DFT results

DFT-HSE06 predicts that LaGe2 (lanthanum digermanide) (R-3m, rhombohedral) has a near-Fermi-level density of states (DOS, window half-width ≈ 0.2 eV) of 0.488 states/eV per atom and a ⟨vF⟩ of 5.527 10⁵ m/s.

DFT (LDA) predicts that LuAuSi (P6_3/mmc, hexagonal) (on the lattice of LaAuSi) has a near-Fermi-level density of states (DOS, window half-width ≈ 0.2 eV) of 0.458 states/eV per atom.

SevenNet-0 (machine-learned potential) predicts that Nb2Ag (Fmmm) (on the lattice of Nb2Cu) has a lowest Γ-point phonon frequency excluding acoustic modes (imaginary reported as negative) of 73.83 1/cm.

DFT-HSE06 predicts that Ba2ZnCd3Ge4 (C222, orthorhombic) has a volume of 24.4 Å^3/atom.

DFT-PBEsol predicts that HfTi3Ga2N2 (P3m1) has a volume of 13.3 Å^3/atom.

DFT-PBEsol predicts that Au (Fm-3m) (+1.5% biaxial strain in the (111) plane) has a volume of 17.2 Å^3/atom. As measured, unstrained Au (Fm-3m) has a volume of 16.96 Å³/atom (diffraction).

r²SCAN0 predicts that MnO (manganous oxide) (Cmc2_1, orthorhombic) (-2% biaxial strain in the (001) plane) has a volume of 12.9 Å^3/atom. Experiment gives unstrained MnO (Fm-3m) a volume of 10.97 Å³/atom (diffraction).

WC gives Si (Ia-3) (-2.4% biaxial strain in the (001) plane) a strain-induced change in total energy of 12.94 meV/atom and a mean biaxial stress (tension positive) of -5.036 GPa.

PET-OMAD-S (machine-learned potential) predicts that AgCuAl2O4 (P-6m2, hexagonal) (+0.5% biaxial strain in the (0001) plane) has a volume of 10.5 Å^3/atom.

r²SCAN+rVV10 gives LaMnAsO6 (P312) a ΔHf of -2.44 eV/atom.

rVV10 predicts that Ca2CdIBr5 (Cm, monoclinic) has a lowest Γ-point phonon frequency excluding acoustic modes (imaginary reported as negative) of 30.67 1/cm.

DFT-r2SCAN gives BeMgCd2Te4 (P-42m, tetragonal) a density of 5.088 g/cm³, a mean nearest-neighbour distance of 2.618 angstrom, an a-axis lattice constant of 6.323 angstrom, a cell length c of 6.274 angstrom, a mean interatomic distance between cadmium and its 4 nearest neighbouring atoms of 2.830 angstrom and a mean interatomic distance between magnesium and its 4 nearest neighbouring atoms of 2.791 angstrom.